First-principles data

According to r²SCAN+D3(BJ), 1T-VS2 (space group P-3m1, #164) (remark: without LO-TO splitting) has a highest Γ-point phonon frequency of 397 cm⁻¹. In the lab, it shows a highest zone-centre phonon of 390 cm⁻¹ (powder, 5 K, far-infrared absorption in a CsI pellet).

According to DFT-LDA, LiZrNO (space group P-6m2) (remark: without LO-TO splitting) has a highest Γ-point phonon frequency of 591 cm⁻¹.

At the DFT (PBEsol) level, ScIn3S6 (scandium indium sulfide) (space group R3, #146) (remark: without LO-TO splitting) shows a highest Γ-point phonon frequency of 333 cm⁻¹.

According to DFT (PBEsol), cubic Rb2KGaF6 (remark: without LO-TO splitting) has a highest Γ-point phonon frequency of 533 cm⁻¹.

At the SevenNet-l3i5 (machine-learned potential) level, the Sr-Au-Cu compound Sr2AuCu (space group Fm-3m, #225) (remark: without LO-TO splitting) shows a highest Γ-point phonon frequency of 116 cm⁻¹.

According to MACE-MPA-0 (machine-learned potential), AgInGeSe4 (space group I-4, #82) (+1.5% uniaxial deformation along [001], cell otherwise fixed) (remark: without LO-TO splitting) has a highest Γ-point phonon frequency of 231 cm⁻¹.

At the DFT (PBEsol) level, the W-Cu compound WCu2 (space group I4/mmm, #139) (in the TaCu2 lattice) (remark: without LO-TO splitting) shows a highest Γ-point phonon frequency of 219 cm⁻¹.

According to r2SCAN meta-GGA, rutile-type ZrO2 (space group P4_2/mnm, #136) ((001) biaxial strain, ε = +2%) (remark: without LO-TO splitting) has a highest Γ-point phonon frequency of 744 cm⁻¹. Experimentally, unstrained ZrO2 (monoclinic, P21/c) has a highest zone-centre phonon of 753 cm⁻¹ (powder, Raman spectroscopy).